With r²SCAN, we obtain for rhombohedral NaH3N3C3O3Cl (R3m) (-0.75% biaxial strain in the (0001) plane) a wavenumber of the lowest-lying optical phonon at the Brillouin zone centre (negative if imaginary) of 48.47 cm^-1, an ε∞ (isotropic average) of 2.296, a long-wavelength index of refraction (isotropic average) of 1.515 and a Δn (ne − no) of -0.231. Calculations on wurtzite GeC (P63mc) with PBE0 yield a theoretical smallest direct gap of 4.713 eV. With r²SCAN, we obtain for MoRhNi (P63/mmc) (remark: doubtful; without LO-TO splitting) a highest-frequency Γ mode without LO–TO splitting of 256 cm^-1. With r²SCAN, we obtain for orthorhombic perovskite SrZrO3 (Pnma) (+4.5% shear strain between [010] and [100]) (remark: without LO-TO splitting) a highest-frequency Γ mode without LO–TO splitting of 789 cm^-1. With PBEsol, we obtain for orthorhombic SrSn3Te3Se (Amm2) a wavenumber of the lowest-lying optical phonon at the Brillouin zone centre (negative if imaginary) of -53.30 cm^-1. Calculations on tetragonal CsIn2ClBr2 (I4/mmm) with r²SCAN (remark: doubtful: two programs disagree under PBEsol) yield an ε∞ (isotropic average) of 4.112 and a long-wavelength index of refraction (isotropic average) of 2.028. Calculations on trigonal In5AlP4As2 (P3m1) (+0.8% biaxial strain in the (0001) plane) with evGW0@r²SCAN yield a theoretical bandgap energy of 1.23 eV. In the lab, unstrained GeTe (R3m) shows a density of 6.14 g/cm³. With r²SCAN+rVV10, we obtain for γ-GeTe (Pnma) (+1% biaxial strain in the (001) plane) a lattice parameter a of 12.16 Å, a b-axis lattice constant of 4.223 Å, a c lattice constant of 4.279 Å, a D_calc of 6.053 g/cm3, a mean nearest-neighbor separation of 2.821 Å and a d_min(Te–first shell) of 2.821 Å. With LDA, we obtain for orthorhombic HfMo2NbN4 (Pmm2) (remark: doubtful: the average over energy may be far from the value at the Fermi level itself, and can even change the other way) a density of electronic states g(E) within roughly 0.2 eV on either side of the Fermi level of 0.302 states/eV per atom. Calculations on monoclinic Ba2MgAl2As4 (C2/m) with r²SCAN yield a direction-averaged hole mass mh (harmonic mean) of 0.503 m_e. With PBEsol, we obtain for rhombohedral CaSnSe2 (R-3m) an average electron effective mass of 0.19 m_e. Calculations on tetragonal MgInBr2Cl (P4/mmm) with GAM (remark: doubtful: the cell and its end members may not have kept one structure) yield a MgInCl3–MgInBr3 mixing energy (Pm-3m endmembers as reference) of -5.930 meV/atom. Calculations on monoclinic ordered ScAl0.5In0.5O3 (P2_1/c) with r²SCAN (remark: doubtful: the cell and its end members may not have kept one structure) yield a ScAlO3–ScInO3 mixing energy (Pnma endmembers as reference) of 21.64 meV/atom. With MACE-MPA-0 (machine-learned potential), we obtain for La4NiPt3Si4 (C2) an E_f of -1.05 eV atom⁻¹. As measured, TaAs (I41md) has a highest zone-centre phonon of 261 cm⁻¹ (at room temperature, by polarised Raman scattering, on a single crystal). With LDA, we obtain for tetragonal TaAs (I4_1md) (+4.5% shear strain between [001] and [110]) (remark: without LO-TO splitting) a highest-frequency Γ mode without LO–TO splitting of 269 cm^-1. Calculations on tetragonal Zr4NiPd (P4/mmm) with EAM (force field) yield a G_VRH of 33.90 GPa, a Young's modulus E in the Hill approximation of 92.87 GPa, a single-crystal elastic constant C11 of 144.0 GPa, a single-crystal elastic constant C12 of 91.43 GPa, a single-crystal elastic constant C13 of 116.6 GPa and a single-crystal elastic constant C33 of 143.5 GPa. Calculations on La3MnN (P4/mmm) with HSE06 (remark: doubtful) yield a cell volume per atom of 26.1 Å³/atom. With SG4, we obtain for trigonal Hf2Ta2CN3 (P3m1) a density of electronic states g(E) within roughly 0.2 eV on either side of the Fermi level of 0.362 states/eV per atom. With SevenNet-0+D3(BJ) (machine-learned potential), we obtain for rhombohedral ordered In0.6Al0.4P0.4Sb0.6 (R3m) a single-crystal elastic constant C44 of 8.54 GPa, a ν (Hill average) of 0.383, a Vickers hardness HV from an empirical formula of 2.010 GPa, an isotropic aggregate VP of 3.793 km/s, a transverse elastic wave velocity in the polycrystal of 1.652 km/s and a Debye characteristic temperature from elastic data of 182.7 K. Experimentally, MgWO4 (P2/c) has a volume of 11.00 Å³/atom (diffraction). With SCAN+rVV10, we obtain for wolframite-type MgWO4 (P2/c) a cell volume per atom of 10.8 Å³/atom. With rev-vdW-DF2, we obtain for CdMg2S2Se (R3m) a theoretical smallest direct gap of 1.275 eV. Calculations on Gd3ScO (Pm-3m) (at 4.5 GPa) with HSE06 (remark: not the ground state) yield a cell volume per atom of 23.3 Å³/atom. With PBEsol, we obtain for monoclinic BaSiS3 (C2/m) a G_VRH of 15.24 GPa, a Young's modulus E in the Hill approximation of 39.90 GPa, a ν (Hill average) of 0.309, an isotropic aggregate VP of 3.926 km/s and a transverse elastic wave velocity in the polycrystal of 2.062 km/s. Calculations on Al8C2S7O (Cm) with r²SCAN (remark: doubtful: the cell and its end members may not have kept one structure) yield an Al4CO4–Al4CS4 mixing energy (Cmc21 endmembers as reference) of 79.90 meV/atom.